Crystal	Symmetry	Case	Method	Remark	Result	expt.
Cd4SeTe3	P3m1, No. 156	-1% equibiaxial strain in (0001)	PW91	-	harmonic average of the effective mass of holes over crystal directions 0.132 m_0	-
Ba2AgSb	Fm-3m, No. 225	-1.5% equibiaxial strain in (001)	DFT-PBEsol	-	lowest ω_opt(Γ) (< 0 if imaginary) 58.24 1/cm	-
InSbTe2Se	-	atomically thin sheet, in the unit cell of BiSbTe2Se	DFT-r2SCAN	-	calculated band-gap energy 0.58 eV	-
PbCdSSe	P3m1, No. 156	-0.5% axial strain in the [11-20] direction	DFT-PBEsol	-	calculated band-gap energy 0.44 eV	-
Zn3InScO6	R3m, No. 160	-	MACE-MPA-0 (machine-learned potential)	-	lowest ω_opt(Γ) (< 0 if imaginary) 53.59 1/cm	-
Mn2Fe2PdNi3	Pmmm, No. 47	uniaxially strained by +1.5% along [010], zero transverse strain	MACE-MPA-0 (machine-learned potential)	-	strain energy 1.562 meV/atom; stress along the uniaxial loading direction (positive for tension) 2.670 GPa	-
CoPt2Cu	I-4m2	-	DFT-PBEsol	-	average volume per atom 13.2 Å^3/atom	-
Al2InGaO6	P-3m1, No. 164	-	SevenNet-l3i5 (machine-learned potential)	-	isotropic shear modulus μ (Hill approximation) 86.11 GPa; isotropic Young's modulus in the Voigt–Reuss–Hill (VRH) scheme 224.6 GPa; elastic tensor component C11 295.0 GPa; elastic tensor component C12 165.1 GPa; elastic tensor component C13 120.6 GPa; elastic tensor component C33 315.9 GPa	-
Ta5NbC6	Pmmm, No. 47	-1.5% equibiaxial strain in (001)	DFT-PBEsol	-	unit-cell parameter a 3.092 Å; lattice parameter b 4.376 Å; c 9.505 Å; density 13.81 g/cc; average nearest-neighbour interatomic distance 2.188 Å; minimum distance from Ta to its nearest neighbors 2.188 Å	-
HfTaFe4	P6_3mc, No. 186	-	DFT-PBE	-	average DOS within approximately ±0.4 eV of the Fermi level 1.122 states/eV per atom; spin polarization P close to the Fermi level -11.17 %; maximum atom-resolved spin moment 1.615 μB	-
PdPt2Ni	Pmmm	-3.6% uniaxial strain along [010]	DFT-PBE	-	distance from Pd to its farthest first-shell neighbor 2.829 Å; average transverse strain 1.574 %	-
BaCaZr2O6	P4/mmm, No. 123	in the unit cell of SrCaZr2O6	HSE06@PBE	-	calculated smallest valence-to-conduction band gap at the same k-point 5.187 eV	-
SbAlSe2Te	R3m, No. 160	-	PBE+D3(BJ)	doubtful: the gap is so narrow that the bands may be inverted	conduction-band effective mass 0.23 m_0	-
YPtBi	F-43m	-	DFT-PBEsol	-	density 11.14 g/cc; average nearest-neighbour interatomic distance 2.879 Å; unit-cell parameter a 6.648 Å; average distance from the Y site to its 4 nearest neighbors 2.879 Å	a = 6.651 Å (single crystal)
CoRuGeSi	P4mm, No. 99	-1% equibiaxial strain in (110)	DFT-PBEsol	-	average DOS within approximately ±0.2 eV of the Fermi level 0.712 states/eV per atom; Fermi velocity averaged over the Fermi surface 2.381 10⁵ m/s; strain energy 3.667 meV/atom; average in-plane stress (tensile positive) -4.591 GPa	-
HfTaC2	P4/mmm, No. 123	-	DFT-r2SCAN	-	average volume per atom 11.8 Å^3/atom	-